Computed values

barium thallium oxide (Ba3Tl2O6) (space group I4/mmm, tetragonal) was studied in LAK, where its formation energy equals -1.97 eV per atom.
Sc9Al3SO2 (space group P-3m1, trigonal) was studied in HSE06, where its formation energy equals -1.29 eV per atom.
Ti4GeN2 (space group Cmcm, orthorhombic) was studied in PET-OMat-S (machine-learned potential), where its formation energy equals -1.32 eV per atom.
ordered Mg0.25Zn0.75S0.5Se0.5 (space group Pmm2, orthorhombic) was studied in HSE06, where its formation energy equals -1.05 eV per atom.
Within rev-vdW-DF2, the Ag-Ga compound Ag7Ga (space group Fmmm, orthorhombic) (remark: doubtful: it includes the strain energy of another functional's geometry) is found to have a formation energy of -0.01 eV per atom.
Within HSE06, CGe13Si2 (space group P3m1, trigonal) (remark: doubtful: it includes the strain energy of another functional's geometry) is found to have a formation energy of 0.21 eV per atom.
AgAlSeSO8 (space group C2/m, monoclinic) (C2/m order with 0% unlike pairs) was studied in LDA (remark: doubtful: it includes the strain energy of another functional's geometry), where its formation energy equals -1.41 eV per atom.
indium gallium aluminum antimonide (In3GaAl2Sb6) (space group C222, orthorhombic) was studied in AM05 (remark: doubtful: it includes the strain energy of another functional's geometry), where its formation energy equals -0.10 eV per atom.
Within MACE-MPA-0 (machine-learned potential), dichromium nitride (space group P4_2/mnm, tetragonal) is found to have a formation energy of -0.42 eV per atom. In the lab, Cr2N (P-31m) shows a formation enthalpy of -25.2 kcal/mol, or -0.364 eV/atom (298 K).
Within MACE-MPA-0 (machine-learned potential), cesium lutetium oxide (CsLuO2) (space group R-3m, rhombohedral) is found to have a formation energy of -2.80 eV per atom.
Within HSE06+D3(BJ), C12F8N4S2 (space group C2/m, monoclinic) (remark: doubtful: it includes the strain energy of another functional's geometry) is found to have a formation energy of -0.29 eV per atom.
monoclinic dicopper tin trisulfide was studied in PET-OMAD-S (machine-learned potential), where its formation energy equals -0.37 eV per atom. In the lab, it shows a formation enthalpy of -263.8 kJ/mol (powder, measured enthalpy of 2CuS + SnS reaction).
Ba2Pd6GeAs (space group R-3m) was studied in PET-OMat-S (machine-learned potential), where its formation energy equals -0.64 eV per atom.
Within r2SCAN+SOC, SnZn4S3Se2 (space group Imm2, orthorhombic) (remark: doubtful: it includes the strain energy of another functional's geometry) is found to have a formation energy of -0.72 eV per atom.
Within BEEF-vdW, ordered Zr0.5Ti0.5Se3 (space group P-1, triclinic) (remark: doubtful: it includes the strain energy of another functional's geometry) is found to have a formation energy of -0.90 eV per atom.
Within vdW-DF-cx, the Ba-Mg-Ag compound BaMg6Ag4 (space group P-6m2, hexagonal) is found to have a formation energy of -0.19 eV per atom.
Within PET-OMat-S (machine-learned potential), sodium silver gold telluride (Na2AgAuTe2) (space group Ama2, orthorhombic) is found to have a formation energy of -0.53 eV per atom.
the Cs-Pt-Bi compound Cs2PtBi2 (space group Cmcm, orthorhombic) was studied in revTPSS (remark: doubtful: it includes the strain energy of another functional's geometry), where its formation energy equals -0.34 eV per atom.
the Pd-Li compound PdLi8 (space group I4/mmm, tetragonal) was studied in PET-OMat-S (machine-learned potential), where its formation energy equals -0.13 eV per atom.
Within PBEsol, the Ni-Ag compound Ni4Ag5 (space group I4/mmm, tetragonal) is found to have a formation energy of 0.21 eV per atom.
the Rh-Pd-Pt compound Rh6PdPt (space group Cmmm, orthorhombic) was studied in MACE-MPA-0 (machine-learned potential), where its formation energy equals 0.02 eV per atom.
CSi7 (space group R-3m, rhombohedral) was studied in r2SCAN, where its formation energy equals 0.43 eV per atom.
the Co-Au-In compound Co4Au5In (space group P4/mmm, tetragonal) was studied in PBEsol, where its formation energy equals 0.24 eV per atom.
Within LDA, ZrVSnS6 (space group P3m1) (remark: doubtful: it includes the strain energy of another functional's geometry) is found to have a formation energy of -1.08 eV per atom.